Crystal  Space group  System  Functional  Remark  Result  measured
KTaO₃  Pm3̄m  shear strain of +1.2% between the [001] and [110] directions  HSE06  without LO-TO splitting  highest Γ-point phonon frequency 535 cm-1  unstrained KTaO3 (cubic perovskite, Pm-3m): highest zone-centre phonon = 838 cm⁻¹ (232 K, infrared reflectance)
Cu₂InAlOSe₃  P1  -  PBEsol  -  ΔHf -0.7 eV atom⁻¹  -
Ta₂CuAl  I4/mmm  -  LDA  -  volume 15 Å³/atom  -
Gd2O3  R-3c  -  r²SCAN  -  highest Γ-point phonon frequency of the simulation cell 568.2 cm-1; max. atomic spin moment ms 6.914 Bohr magnetons  -
SrPbNb₂O₈  C2/m  -  PBEsol  -  me* 2.83 m₀  -
CsLi₂Sb  Fm3̄m  -  PBEsol  -  volume 27 Å³/atom  -
RuNiIr  I4mm  -  r2SCAN+rVV10  -  ΔHf 0.1 eV atom⁻¹  -
VAu₄  I4/mmm  under biaxial strain of -3% in the (001) plane  r2SCAN-L  doubtful  strain-induced change in total energy 12.71 meV atom⁻¹  -
Ti₂TaMo₃  Cmmm  +2% strain along [100], no Poisson relaxation  r²SCAN  -  N(E) within ~0.2 eV of EF 1.476 states/eV per atom; strain-induced change in total energy 4.902 meV atom⁻¹; uniaxial normal stress (compression negative) 4.834 GPa  -
LuAuOSe  Cmme  -  rev-vdW-DF2  doubtful: it includes the strain energy of another functional's geometry  ΔHf -1.9 eV atom⁻¹  -
NaScS₂O₈  P3̄m1  -  SevenNet-0 (machine-learned potential)  without LO-TO splitting  highest Γ-point phonon frequency 1229 cm-1  -
AgSeO₃  P1̄  -  rVV10  -  lowest optical phonon frequency at Γ (imaginary shown as negative) 65.38 cm-1  -
Y₃Ru₂Pt  P4/mmm  -  r2SCAN+rVV10  -  volume 20 Å³/atom  -
FeIr₄Ge₃  P4/mmm  -  HSEsol  -  theoretical band gap 0.0 eV  -
Cu₁₀InSn  C2/m  -  LDA  doubtful: it includes the strain energy of another functional's geometry  ΔH_mix relative to Cu₅Sn (Cmmm) and Cu₅In (Cmmm) -2.067 meV atom⁻¹  -
FrRb2I2Br  Cm  -  PBEsol  -  ΔHf -1.7 eV atom⁻¹  -
Ge₄Sn₂S₄TeSe  Cm  -  PBEsol  -  volume 22 Å³/atom  -
CaPd2PAs  I4mm  -  r²SCAN  -  lattice parameter along the a axis 4.212 Å; unit-cell edge length c 10.01 Å; density ρ 6.711 g/cm3; mean nearest-neighbor separation 2.533 Å  -
Sr₆SnS₈  Fm3̄m  -  PBEsol  without LO-TO splitting  highest Γ-point phonon frequency 258 cm-1  -
KAlTe₂  I4̄2d  -  r²SCAN  -  lowest optical phonon frequency at Γ (imaginary shown as negative) 36.55 cm-1; average electronic part of the relative permittivity 5.122; n_avg (long-wavelength limit, mean over directions) 2.263; ne − no -0.083  -
Ga₂AlN₃  P3m1  under 20 GPa pressure  HSE06  -  theoretical band gap 4.3 eV  Ga2AlN3 (alloy, P63mc): band gap = 4.09 eV (film, photoluminescence peak)
Sr₂MoO₅  C2  under 6 GPa pressure  r²SCAN  without LO-TO splitting  highest Γ-point phonon frequency 827 cm-1  -
AsF₄  P1  under 3 GPa pressure  rVV10  -  maximum distance from As to its first-shell neighbors 2.036 Å; change in cell volume -13.20 %  -
W3Fe  Cmmm  -  r2SCAN+rVV10  -  ΔHf 0.1 eV atom⁻¹  -